Computed values

| Compound | Space group | Case | Theory | Result | lab value |
|---|---|---|---|---|---|
| calcite-type InBO3 | - | - | r2SCAN, of the electrons alone, at long wavelengths | refractive index 1.850; birefringence 0.109 | refractive index 1.8733 (at 643.8 nm, in the basal plane, minimum-deviation prism) |
| Zr2CSe MAX phase | - | - | DFT (r2SCAN) | formation energy -1.39 eV per atom | - |
| rhombohedral zirconium beryllium carbide Zr3BeC3 | No. 160 | - | DFT-PBE | magnetic moment 0.00 μB per atom | - |
| orthorhombic W2ReOs4BeB2 | No. 36 | - | DFT (r2SCAN) | theoretical band gap 0.00 eV | - |
| trigonal barium cerium rhodium phosphide BaCeRh2P2 | No. 164 | - | DFT-PBE | magnetic moment 0.00 μB per atom | - |
| KIO3 | R3c | - | DFT (r2SCAN) | electronic permittivity by r2SCAN 3.29 | - |
| tetragonal barium platinum phosphide BaPt3P | No. 107 | - | DFT-PBEsol | formation energy -0.73 eV per atom | - |
| monoclinic strontium yttrium telluride SrY2Te4 | No. 10 | - | r2SCAN+rVV10 | formation energy -1.77 eV per atom | - |
| trigonal KZn(SO4)Cl | No. 143 | - | DFT (r2SCAN) | magnetic moment 0.00 μB per atom | - |
| tetragonal SrHg2Tl intermetallic | No. 123 | - | DFT (r2SCAN) | share of sunlight that a flat surface absorbs 20 %; plasmonic quality −ε1/ε2 at 532 nm 1.93; reflectance at 532 nm 77 %; transmittance of daylight through a film 10 nm thick 45 %; contrast of the reflectance between polarisations at 532 nm 1 points | - |
| Y3BN3F3 | P63/m | temperature: 300 | Boltzmann equation in PET-MAD, on a structure that the potential relaxed and DFT didn't | share of the lattice thermal conductivity that is tunnelling between modes at 300 K by the Boltzmann equation in a learned potential 7 %; share of the heat-carrying phonons' scattering that is by four-phonon collisions at 300 K by the Boltzmann equation in a learned potential 5 %; free path beyond which half of the heat is carried at 300 K by the Boltzmann equation in a learned potential 27.7 nm | - |
| rocksalt CsF | No. 225 | - | evGW0 from PBE | least direct gap by evGW0 9.89 eV | - |